| formula | symmetry | method | result | experiment |
|---|---|---|---|---|
| HfZr₃Se₈ | P3̄m1 | PET-OMat-S+D3(BJ) (machine-learned potential) | elastic constant C44 18.85 GPa; energy of mixing from HfSe2 and ZrSe2 in the P-3m1 structure 0.433 meV/atom; Poisson's ratio (Hill average) 0.214 | - |
| Fe₂Co₃Ni₃ | P4̄m2 | PET-OMat-S (machine-learned potential) | elastic constant C44 138.0 GPa; Poisson's ratio (Hill average) 0.287 | - |
| tetragonal calcium tungstate | - | PET-OMat-S (machine-learned potential) | elastic constant C44 22.18 GPa; Poisson's ratio (Hill average) 0.387; longitudinal speed of sound in a polycrystal 4.071 km/s; transverse speed of sound in a polycrystal 1.748 km/s; elastic Debye temperature 246.6 K | C44 33.61 GPa (300 K, ultrasound velocities), Poisson's ratio 0.299 (tetragonal, 293 K, Hill average of single-crystal elastic constants), longitudinal speed of sound 4.697 km/s (tetragonal, 293 K, Hill average of single-crystal elastic constants), transverse speed of sound 2.465 km/s (tetragonal, 295 K, Hill average of single-crystal elastic constants), Debye temperature 246.5 K (from elastic constants extrapolated to 0 K, counting 2 ions (Ca, WO4) per formula unit) |
| Sn₃Si₄ | R3m | PET-OMAD-S (machine-learned potential) | elastic constant C44 16.00 GPa; Poisson's ratio (Hill average) 0.336; Vickers hardness (empirical estimate) 3.237 GPa | - |